{"compound": "MgCd2S2Se", "space_group": "I-4m2", "method": "HSE", "calculated smallest direct gap [eV]": 2.397}
{"compound": "LiNbO3-type ZnTiO3", "space_group": "R3c", "system": "+1.6% uniaxial strain along [1-100]", "method": "HSE", "calculated smallest direct gap [eV]": 4.562, "observed": "unstrained ZnTiO3 (R-3): band gap = 3.1 eV"}
{"compound": "C4N6", "space_group": "Cmce", "method": "CAM-B3LYP", "calculated smallest direct gap [eV]": 6.382}
{"compound": "WSSe", "space_group": "R3m", "system": "+1% biaxial strain in the (0001) plane", "method": "B3LYP", "calculated smallest direct gap [eV]": 2.532, "observed": "WSSe (alloy, P63/mmc): optical gap = 1.77 eV (1 layer, micro-photoluminescence peak)"}
{"compound": "BaSb2As2O11", "space_group": "R-3m", "method": "DD-PBE0", "calculated smallest direct gap [eV]": 4.470}
{"compound": "Cd3Se2Te", "space_group": "P3m1", "method": "sX-LDA", "calculated smallest direct gap [eV]": 0.724}
{"compound": "ZnCd2SeTe2", "space_group": "I-4m2", "system": "+1.2% shear strain between [001] and [100]", "method": "GGA-PBEsol", "calculated smallest direct gap [eV]": 0.562}
{"compound": "Cu2YLaS4", "space_group": "P-3m1", "system": "+1.5% biaxial strain in the (11-20) plane, other dimensions held", "method": "GGA-PBEsol", "calculated smallest direct gap [eV]": 2.051}
{"compound": "AlNaSi", "space_group": "P6_3/mmc", "method": "revPBE0", "calculated smallest direct gap [eV]": 1.732}
{"compound": "InHg2AgS4", "space_group": "I-42m", "system": "+1% uniaxial strain along [001]", "method": "r²SCANh", "calculated smallest direct gap [eV]": 0.854, "energy relative to the unstrained cell [meV/atom]": 0.191, "uniaxial stress, positive in tension [GPa]": 0.246}
{"compound": "InSBr", "space_group": "P3m1", "method": "SG4", "calculated smallest direct gap [eV]": 2.230}
{"compound": "Pb3BaS4", "space_group": "Cmmm", "system": "-1.6% uniaxial strain along [010]", "method": "HSE", "calculated smallest direct gap [eV]": 1.287}
{"compound": "germanium(IV) sulfide", "space_group": "I-42d", "system": "at 6 GPa", "method": "HSE", "calculated smallest direct gap [eV]": 3.340}
{"compound": "ZnBeTe2", "space_group": "Pmn2_1", "system": "-2.4% uniaxial strain along [001]", "method": "r²SCAN0", "calculated smallest direct gap [eV]": 3.380}
{"compound": "ZnH4O2Br2", "space_group": "C2/m", "method": "DSH", "calculated smallest direct gap [eV]": 6.592}
{"compound": "PO2", "space_group": "Im-3", "method": "RS-DDH", "calculated smallest direct gap [eV]": 6.481}
{"compound": "Cd3HgS2Se2", "space_group": "Pmm2", "system": "on the lattice of HgMg3S2Se2", "method": "evGW@r²SCAN", "calculated smallest direct gap [eV]": 1.420}
{"compound": "AgGaSe2", "space_group": "P-4m2", "method": "HSE", "calculated smallest direct gap [eV]": 0.905, "observed": "AgGaSe2 (chalcopyrite, I-42d): band gap = 1.83 eV (300 K)"}
{"compound": "HgP2", "space_group": "Pna2_1", "system": "-1.5% uniaxial strain along [001]", "method": "DFT-LDA", "calculated smallest direct gap [eV]": 1.175}
{"compound": "Zn2Pb2S3Te", "space_group": "Pm", "method": "HISS", "calculated smallest direct gap [eV]": 2.678, "hole mass (harmonic mean over directions) [m_e]": 0.775}
{"compound": "LiRbCl2", "space_group": "P4/nmm", "method": "PBEsol+D3(BJ)", "calculated smallest direct gap [eV]": 5.068}
{"compound": "GeSi2", "space_group": "Imma", "method": "HLE17", "calculated smallest direct gap [eV]": 1.730}
{"compound": "CuKCl2", "space_group": "R-3m", "method": "GGA-PBEsol", "calculated smallest direct gap [eV]": 3.290}
{"compound": "Sb2O5", "space_group": "Fdd2", "system": "-1% biaxial strain in the (001) plane", "method": "r²SCAN", "calculated smallest direct gap [eV]": 1.925}
{"compound": "Hf3GeO8", "space_group": "I-42m", "method": "GLLB-SC", "calculated smallest direct gap [eV]": 7.685}
{"compound": "AgK3O2", "space_group": "Ibam", "method": "r²SCAN", "calculated smallest direct gap [eV]": 2.238}
{"compound": "Ag3SiF7", "space_group": "Cm", "system": "+4.5% biaxial strain in the (100) plane, other dimensions held", "method": "GGA-PBEsol", "calculated smallest direct gap [eV]": 1.544}
{"compound": "Pb3SnF4Br4", "space_group": "Cm", "method": "HSE", "calculated smallest direct gap [eV]": 3.327}
{"compound": "Sn2Si3Ge3", "space_group": "Pm", "method": "ωB97X", "remark": "doubtful", "calculated smallest direct gap [eV]": 5.029}
{"compound": "MgHgS2", "space_group": "R-3m", "system": "+0.5% biaxial strain in the (0001) plane", "method": "DD-RSH-CAM", "calculated smallest direct gap [eV]": 3.499}
{"compound": "AgLi3Br3I", "space_group": "Cm", "method": "RS-DDH", "calculated smallest direct gap [eV]": 5.573}
{"compound": "ZnCd2MgO4", "space_group": "P3m1", "method": "HSE", "calculated smallest direct gap [eV]": 1.516}